First-principles data

B1 rubidium chloride, (001) biaxial strain, ε = +3% by GGA-PBEsol -> density 2.723 g/cm³, mean distance to the nearest neighbour 3.246 Å, shortest distance from Rb to its first shell of neighbours 3.246 Å, longest distance from Rb to its first shell of neighbours 3.370 Å, strain normal to the (001) plane -0.797 % [experiment: unstrained RbCl (cubic, Fm-3m): density 2.8 g/cm³ (given as specific gravity)]
ReWS$_{4}$ (P$\bar{3}$m1) by PBE+D3(BJ) -> density 8.073 g/cm³, mean distance to the nearest neighbour 2.399 Å, lattice constant a 3.144 Å, lattice constant c 23.95 Å, mean distance from the W site to its 6 nearest neighbours 2.407 Å
TiGe (P6$_{3}$/mmc) by r²SCAN -> density 4.677 g/cm³, mean distance to the nearest neighbour 2.519 Å, lattice constant a 4.428 Å, lattice constant c 5.039 Å, mean distance from the Ti site to its 4 nearest neighbours 2.538 Å [experiment: TiGe (orthorhombic, Pmm2): density 5.86 g/cm³]
Bi$_{2}$SnPb (R3m) by PBE+D3(BJ) -> density 7.202 g/cm³, mean distance to the nearest neighbour 2.958 Å, lattice constant a 4.569 Å, lattice constant c 28.46 Å, mean distance from the Bi site to its first shell of neighbours 2.991 Å
GaAl5P5N (Cm) by GGA-PBE -> density 2.741 g/cm³, mean distance to the nearest neighbour 2.233 Å, lattice constant a 16.32 Å, lattice constant b 3.760 Å, lattice constant c 7.583 Å, β of the conventional cell 103.5 °
half-Heusler PtScSb by GGA-PBEsol -> density 9.577 g/cm³, mean distance to the nearest neighbour 2.731 Å, lattice constant a 6.307 Å, mean distance from the Sc site to its 4 nearest neighbours 2.731 Å [experiment: a = 6.312 Å (powder)]
ScLuO3 (P-3m1) by GGA-PBE -> density 7.425 g/cm³, mean distance to the nearest neighbour 2.171 Å, lattice constant a 3.486 Å, lattice constant c 11.38 Å, mean distance from the Sc site to its 7 nearest neighbours 2.256 Å
PbZnSSe (P3m1) by rev-vdW-DF2 -> density 5.616 g/cm³, mean distance to the nearest neighbour 2.515 Å, lattice constant a 4.074 Å, lattice constant c 7.889 Å, mean distance from the Zn site to its 4 nearest neighbours 2.456 Å
cubic strontium titanate (Pm$\bar{3}$m) by GGA-PBEsol -> density 5.152 g/cm³, mean distance to the nearest neighbour 2.109 Å, lattice constant a 3.896 Å, shortest distance from Ti to another atom 1.948 Å [experiment: density 5.13 g/cm³ (isometric, single crystal), a = 3.91 Å (single crystal, 298 K, (110)-oriented substrate, X-ray diffraction)]
Ca$_{3}$AsNbO$_{7}$ (I4mm) by PBE+D3(BJ) -> density 4.097 g/cm³, mean distance to the nearest neighbour 2.046 Å, lattice constant a 3.986 Å, lattice constant c 20.41 Å, mean distance from the Nb site to its 6 nearest neighbours 1.991 Å
Ir$_{4}$AlLiO$_{8}$ (F$\bar{4}$3m) by GGA-PBE -> density 9.742 g/cm³, mean distance to the nearest neighbour 1.972 Å, lattice constant a 8.593 Å, mean distance from the Al site to its 4 nearest neighbours 1.853 Å
Ta$_{2}$F (C2/m) by r²SCAN -> density 13.22 g/cm³, mean distance to the nearest neighbour 2.072 Å, lattice constant a 4.312 Å, lattice constant b 3.371 Å, lattice constant c 6.926 Å, β of the conventional cell 108.1 °
HfSi$_{5}$N$_{8}$ (Pm) by r²SCAN -> density 4.495 g/cm³, mean distance to the nearest neighbour 1.748 Å, lattice constant a 7.762 Å, lattice constant b 2.982 Å, lattice constant c 7.807 Å, β of the conventional cell 118.2 °
VTiO$_{4}$ (Cmmm) by GGA-PBEsol -> density 4.500 g/cm³, mean distance to the nearest neighbour 1.918 Å, lattice constant a 6.436 Å, lattice constant b 6.498 Å, lattice constant c 2.873 Å, mean distance from the V site to its 6 nearest neighbours 1.917 Å
In$_{3}$B$_{2}$P$_{2}$As$_{3}$ (R3m) by r²SCAN -> density 5.083 g/cm³, mean distance to the nearest neighbour 2.281 Å, lattice constant a 3.892 Å, lattice constant c 48.78 Å, mean distance from the B site to its 4 nearest neighbours 2.252 Å
HfSi (P63/mmc), started as wurtzite by GGA-PBE -> density 7.161 g/cm³, mean distance to the nearest neighbour 2.623 Å, lattice constant a 4.592 Å, lattice constant c 5.247 Å, shortest distance from Hf to another atom 2.623 Å [experiment: HfSi (FeB type, Pnma): density 10.27 g/cm³]
NaScZn4P4 (P2/m) by GGA-PBEsol -> density 4.347 g/cm³, mean distance to the nearest neighbour 2.441 Å, lattice constant a 6.471 Å, lattice constant b 3.917 Å, lattice constant c 6.835 Å, β of the conventional cell 91.13 °
Rb$_{2}$Ge$_{2}$Br$_{3}$I$_{3}$ (Cm) by GGA-PBEsol -> density 4.205 g/cm³, mean distance to the nearest neighbour 2.905 Å, lattice constant a 8.109 Å, lattice constant b 8.037 Å, lattice constant c 11.35 Å, β of the conventional cell 91.28 °
AlMg$_{3}$ (Pm$\bar{3}$m) by GGA-PBEsol -> density 2.008 g/cm³, mean distance to the nearest neighbour 3.079 Å, lattice constant a 4.355 Å, mean distance from the Al site to its 12 nearest neighbours 3.079 Å
Ba2SbTaO6 (P4/mmm) by GGA-PBE -> density 7.190 g/cm³, mean distance to the nearest neighbour 2.247 Å, lattice constant a 4.236 Å, lattice constant c 8.666 Å, mean distance from the Sb site to its 6 nearest neighbours 2.204 Å
SnGeS$_{2}$Te$_{2}$ (Pm), at a pressure of 3 GPa by PBE+D3(BJ) -> density 6.223 g/cm³, longest distance from S to its first shell of neighbours 2.579 Å, change in volume -9.304 %
Si$_{2}$SSe$_{3}$ (C2) by GGA-PBEsol -> density 3.668 g/cm³, mean distance to the nearest neighbour 2.232 Å, lattice constant a 8.106 Å, lattice constant b 8.961 Å, lattice constant c 8.107 Å, β of the conventional cell 91.06 °
CaGeH$_{4}$ (P$\bar{6}$m2) by DFT-LDA -> density 3.614 g/cm³, mean distance to the nearest neighbour 2.161 Å, lattice constant a 3.621 Å, lattice constant c 4.725 Å, mean distance from the Ge site to its 3 nearest neighbours 2.091 Å
CoPdGeSi (P21) by GGA-PBE -> density 7.960 g/cm³, mean distance to the nearest neighbour 2.370 Å, lattice constant a 4.618 Å, lattice constant b 4.582 Å, lattice constant c 5.253 Å, β of the conventional cell 93.14 °
C14 ZrMn2 (P63/mmc) by DFT-LDA -> density 8.333 g/cm³, mean distance to the nearest neighbour 2.528 Å, lattice constant a 4.806 Å, lattice constant c 8.013 Å, mean distance from the Zr site to its 16 nearest neighbours 2.867 Å [experiment: a = 5.039, c = 8.24 Å (hexagonal)]
palladium antimonide (F$\bar{4}$3m) by GGA-PBE -> density 6.982 g/cm³, mean distance to the nearest neighbour 2.602 Å, lattice constant a 6.010 Å, shortest distance from Pd to another atom 2.602 Å [experiment: PdSb (sudburyite, P63/mmc): density 9.37 g/cm³]
nickel (Im$\bar{3}$m) by GGA-PBE -> density 8.882 g/cm³, mean distance to the nearest neighbour 2.425 Å, lattice constant a 2.800 Å, mean distance from the Ni site to its 8 nearest neighbours 2.425 Å [experiment: Ni (Fm-3m): density 8.902 g/cm³ (at STP); Ni (bcc, Im-3m): a = 2.82 Å (film, for GaAs(001), epitaxial on GaAs(001), grown at 170 K)]
SnSi$_{3}$O$_{8}$ (P2/m) by r²SCAN -> density 5.200 g/cm³, mean distance to the nearest neighbour 1.806 Å, lattice constant a 4.302 Å, lattice constant b 2.809 Å, lattice constant c 8.747 Å, β of the conventional cell 90.33 °
GeHfO$_{4}$ (Cmmm) by GGA-PBE -> density 7.678 g/cm³, mean distance to the nearest neighbour 1.961 Å, lattice constant a 6.591 Å, lattice constant b 6.719 Å, lattice constant c 3.078 Å, mean distance from the Hf site to its 6 nearest neighbours 2.085 Å
PdIrSi$_{2}$ (Pmn2$_{1}$) by GGA-PBE -> density 9.992 g/cm³, mean distance to the nearest neighbour 2.412 Å, lattice constant a 3.528 Å, lattice constant b 5.480 Å, lattice constant c 6.101 Å, mean distance from the Pd site to its 10 nearest neighbours 2.666 Å
zinc-blende SnGe by r²SCAN -> density 5.526 g/cm³, mean distance to the nearest neighbour 2.653 Å, lattice constant a 6.127 Å, mean distance from the Sn site to its 4 nearest neighbours 2.653 Å
PtMoS$_{4}$ (P2/m) by rev-vdW-DF2 -> density 6.248 g/cm³, mean distance to the nearest neighbour 2.415 Å, lattice constant a 5.247 Å, lattice constant b 3.405 Å, lattice constant c 6.237 Å, β of the conventional cell 91.14 °